scheelite SrWO4 (No. 88), at 7.5 GPa by PBEsol -> lattice constant a 5.283 Å, lattice constant c 11.38 Å, density 7.017 g/cm³, mean distance to the nearest neighbour 1.896 Å, shortest distance from O to its first shell of neighbours 1.780 Å, longest distance from O to its first shell of neighbours 1.780 Å; vs lab value: SrWO4 (scheelite, I41/a) at ambient pressure: a = 5.417, c = 11.956 Å (powder, XRD Rietveld refinement), density 6.354 g/cm³
trigonal Pd2Pb3 (No. 164) by PBEsol -> lowest optical phonon at the zone centre (negative if imaginary) 55.09 cm⁻¹
monoclinic LiAgCSe3 (No. 9), at 6 GPa by PBEsol -> lattice constant a 10.50 Å, lattice constant b 6.134 Å, lattice constant c 7.338 Å, density 5.595 g/cm³, mean distance to the nearest neighbour 2.068 Å
GaAl5P5Sb (Cm) by PET-OMat-S (machine-learned potential) -> bulk modulus 73 GPa
L12 AuAg3 by PBE -> volume 17.8 Å³/atom
rhombohedral SnP3 (No. 166), +4.5% uniaxial strain along [0001], other dimensions held by PBE -> lowest optical phonon at the zone centre (negative if imaginary) 72.39 cm⁻¹
rhombohedral Ge2BiSbS5 (No. 160), +0.8% uniaxial strain along [0001] by rev-vdW-DF2 -> volume 23.6 Å³/atom
rhombohedral HfZrO4 (No. 166) by HSE06@PBE -> calculated smallest direct gap 5.629 eV
defect chalcopyrite CdGa2Se4 (No. 82) by PBEsol+D3 -> mean electron effective mass 0.13 m_e; vs lab value: electron mass 0.14 m_e (single crystal, 13 K, analysis of measured exciton spectra)
monoclinic Hf2TiVO8 (No. 8), +3.6% biaxial strain in the (001) plane by PBEsol (remark: doubtful) -> energy relative to the unstrained cell 24.37 meV/atom
hexagonal La2Cl3Br3 (No. 174) by PBEsol -> shear modulus (Hill average) 17.84 GPa, Young's modulus (Hill average) 45.60 GPa, elastic constant C11 48.30 GPa, elastic constant C12 18.20 GPa, elastic constant C13 29.93 GPa
orthorhombic GaAl2N3 (No. 71), -2% biaxial strain in the (001) plane by PBE (remark: without LO-TO splitting) -> highest zone-center phonon frequency 663 cm-1
tetragonal Ca2BiNbO6 (No. 87) by mBJ -> mean electron effective mass 0.68 m_e
cubic KSnF3 (No. 221) by r2SCAN -> calculated smallest direct gap 1.800 eV
tetragonal FeRu (No. 123), -1% uniaxial strain along [100] by PBEsol (remark: doubtful) -> density of states within about 0.2 eV of the Fermi level 1.352 states/eV per atom, mean Fermi velocity 4.427 10⁵ m/s, energy relative to the unstrained cell 2.007 meV/atom, uniaxial stress, positive in tension -5.294 GPa
rhombohedral Mg4MnO5 (No. 166) by MS2 (remark: doubtful: it includes the strain energy of another functional's geometry) -> formation energy -2.62 eV/atom
orthorhombic CoNiCu (No. 44), +1.2% shear strain between [010] and [100] by PBEsol -> density of states within about 0.2 eV of the Fermi level 1.185 states/eV per atom, mean Fermi velocity 2.303 10⁵ m/s, spin polarisation near the Fermi level -74.11 %, largest spin moment on one atom 1.645 μB, energy relative to the unstrained cell 0.628 meV/atom, shear stress 1.577 GPa
MgSn2O3, sheet, +4% uniaxial strain along a shortest lattice vector by LDA -> transverse strain in the plane 0.045 %
1T'-TaTe2 (C2/m) by r2SCAN+D3(BJ) -> volume 26.5 Å³/atom; vs lab value: volume 26.32 Å³/atom (diffraction)
orthorhombic Sn3HfF10 (No. 47), at 12 GPa by PBE (remark: doubtful) -> hole mass (harmonic mean over directions) 2.030 m_e
cubic Fe7Co (No. 229), -1% uniaxial strain along [110] by PBE -> net magnetic moment 2.29 μB/atom
hexagonal SrZrSe3 (No. 194) by PBE (remark: doubtful) -> density of states within about 0.2 eV of the Fermi level 0.199 states/eV per atom
4H-SiC by PBE0@PBE -> calculated band gap 3.80 eV; vs lab value: band gap 3.23 eV (4H, approximate)
Ga4Se3S, two-dimensional (2D) nanosheet by HSE06@PBE (remark: doubtful) -> ionization energy 6.28 eV
CuSbF2Br2 (P4mm) by PBE+D3 (remark: doubtful: it includes the strain energy of another functional's geometry) -> formation energy -1.19 eV/atom
orthorhombic TiAl2 (No. 65) by r2SCAN -> density 3.590 g/cm³, mean distance to the nearest neighbour 2.720 Å, lattice constant a 3.911 Å, lattice constant b 12.07 Å, lattice constant c 3.991 Å, mean distance from the Ti site to its 10 nearest neighbours 2.788 Å; vs lab value: a = 3.959, b = 12.094, c = 4.032 Å (diffraction, on the paper's own axes); TiAl2 (I41/amd): density 3.512 g/cm³ (X-ray density)
hexagonal SnC (No. 186) by LDA -> hole mass (harmonic mean over directions) 0.249 m_e
monoclinic In2O3 (No. 12) by PBEsol (remark: doubtful: it includes the strain energy of another functional's geometry) -> formation energy -1.56 eV/atom; vs lab value: In2O3 (Ia-3): formation enthalpy -221.3 kcal/mol (298 K)
tetragonal SnZnO2 (No. 99), at 4 GPa by HSE06@PBE -> calculated smallest direct gap 1.579 eV
LaCuOS (P4/nmm), +1.5% biaxial strain in the (110) plane by PBE -> volume 17.4 Å³/atom; vs lab value: unstrained LaCuOS (P4/nmm): volume 17.00 Å³/atom (diffraction)
Mn6IrNi (P4/mmm) by PBEsol (remark: doubtful) -> density of states within about 0.2 eV of the Fermi level 1.340 states/eV per atom, largest spin moment on one atom 0.346 μB
cubic TaCo (No. 221) by r2SCAN (remark: not the ground state) -> volume 14.5 Å³/atom